DFT results

antiperovskite Co$_{3}$GaN
functional: DFT (PBEsol)
calculated band gap: 0.00 eV

Ba2YTaO6 in P4/mmm
functional: DFT (PBE)
calculated band gap: 2.59 eV
experimental value: Ba2YTaO6 (Fm-3m): band gap 4.6 eV (powder, diffuse reflectance)

trigonal ordered Hf$_{0.5}$Ti$_{0.5}$S$_{2}$ in P$\bar{3}$m1, trigonal
functional: HSE06 hybrid DFT
calculated band gap: 0.81 eV

WMo3S8 in P-6m2
functional: HSE06 hybrid DFT
calculated band gap: 1.39 eV

ordered PbS$_{0.5}$Se$_{0.5}$, isolated sheet
functional: DFT (PBEsol)
remark: doubtful: the k-points may have missed a band edge, or a crossing of bands
calculated band gap: 0.90 eV

CuAu-ordered Ga$_{0.5}$Al$_{0.5}$N
functional: DFT-LDA
calculated band gap: 3.02 eV

cubic gallium monoarsenide (GaAs) in F$\bar{4}$3m, cubic, constrained to the GaP lattice
functional: r2SCAN meta-GGA
calculated band gap: 1.51 eV
experimental value: unstrained GaAs (F-43m): band gap 1.42 eV (300 K, bulk)

tetragonal ordered Mg$_{0.75}$Zn$_{0.25}$O in P4/mmm, tetragonal, -4.5% uniaxial deformation along [001], cell otherwise fixed
functional: HSE06@PBE
calculated band gap: 5.33 eV

orthorhombic In$_{6}$Ga$_{2}$Te$_{7}$S in Amm2, orthorhombic, under uniaxial strain of -2% in the [100] direction
functional: r²SCAN+rVV10
remark: doubtful: the gap is so narrow that the bands may be crossed or inverted
calculated band gap: 0.13 eV

cubic lanthanum aluminium oxide, +3% uniaxial deformation along [110], cell otherwise fixed
functional: GW (G0W0 from PBE)
calculated band gap: 4.45 eV
experimental value: unstrained LaAlO3 (perovskite): band gap 5.6 eV (d-state bandgap)

trigonal yttrium orthoscandate (YScO$_{3}$) in P3m1, trigonal
functional: GW (G0W0 from LDA)
calculated band gap: 5.70 eV
experimental value: YScO3 (phase not stated): band gap 5.8 eV (film, co-sputtered on Ge)

orthorhombic LiCr$_{3}$O$_{8}$ in Pnnm, orthorhombic, under uniaxial strain of +1% in the [001] direction
functional: r²SCAN0
remark: not the ground state
calculated band gap: 4.00 eV

WMoNi5Ir in Amm2, on the lattice of WMoRu5Ir
functional: SCAN
calculated band gap: 0.00 eV

chalcopyrite silver thioaluminate
functional: DFT (PBE)
calculated band gap: 1.93 eV
experimental value: band gap 3.13 eV (chalcopyrite)

monoclinic VPtTe$_{4}$ in C2/m, monoclinic, -2.25% uniaxial deformation along [001], cell otherwise fixed
functional: DFT-LDA
calculated band gap: 0.00 eV

trigonal ordered MoS$_{1.5}$Te$_{0.5}$ in P3m1, trigonal
functional: DFT (PBEsol)
calculated band gap: 0.31 eV